DFT-PBEsol run on SrPbZr2O6 (I-42m) (remark: doubtful) finished: mean electron mass = 0.50 m_e
MACE-MPA-0 (machine-learned potential) run on RuHfSi (F-43m) (remark: without LO-TO splitting) finished: top optical phonon = 246 cm-1
DFT (LDA) run on r-BN (R3m) finished: volume = 8.4 Å³/atom; vs measured: BN (F-43m): volume = 5.91 Å³/atom (diffraction)
PBEsol+D3(BJ) run on ordered Al0.75Ga0.25As (P-43m), +3% biaxial strain in the (111) plane finished: hole mass (harmonic mean over directions) = 0.141 m_e